Formula & Space group & Case & Functional & V/N [Å³/atom] & observed \\
\hline
B1 O40 P1 Si6 Zn16 & Cm & spin polarization neglected & DFT-r2SCAN & 13.3 & - \\
Cs1 S3 Y1 Zn1 & Cmcm & - & r2SCAN+rVV10 & 26.7 & - \\
O4 Se1 Te1 & Cc & - & r2SCAN+rVV10 & 15.2 & O4 Se1 Te1 (P1): volume = 15.14 Å³/atom (diffraction) \\
Mn1 N3 Nd2 & Immm & - & DFT-r2SCAN & 14.4 & - \\
c-BN & - & - & DFT-HSE06 & 5.8 & volume = 5.91 Å³/atom (diffraction) \\
Al24 In1 N32 Sc7 & Cmm2 & - & r2SCANh & 11.4 & - \\
Cs1 I3 Mg1 & P6₃/mmc & - & r2SCAN+rVV10 & 40.2 & - \\
Ba1 S1 Se2 & P4̄2₁m & - & r2SCAN+rVV10 & 27.5 & - \\
Ag1 Ca2 Cu1 & Amm2 & - & DFT-r2SCAN & 25.3 & - \\
Ag2 Cd1 Se2 Sn1 Te2 & P1 & - & DFT-r2SCAN & 30.9 & - \\
CrF3 & R-3c & - & r2SCAN+U & 11.6 & - \\
Ca1 Cd15 S8 Se16 Zn8 & P1 & - & HSEsol & 24.9 & - \\